First-principles data

CdGa2Te4 (P-42m, tetragonal) was studied in mBJ+SOC, where its calculated band gap equals 1.06 eV.
Within r2SCAN, Mo3AlGa2Sb3 (Fmm2, orthorhombic) ((100)-plane biaxial strain: -0.8%) is found to have a calculated band gap of 0.00 eV.
BaMoSbO6 (P312, trigonal) was studied in r2SCAN, where its a-axis length equals 5.373 Å, its unit-cell edge length c equals 5.632 Å, its mass per unit volume equals 5.319 g/cc and its mean nearest-neighbour (NN) spacing equals 2.052 Å.
In experiments on unstrained CdS (P63mc), the volume is 25.12 Å³/atom (diffraction). Within PBEsol, hexagonal CdS (uniaxial strain ∥ [1-100]: +0.5%) is found to have an average volume per atom of 24.9 Å3/atom.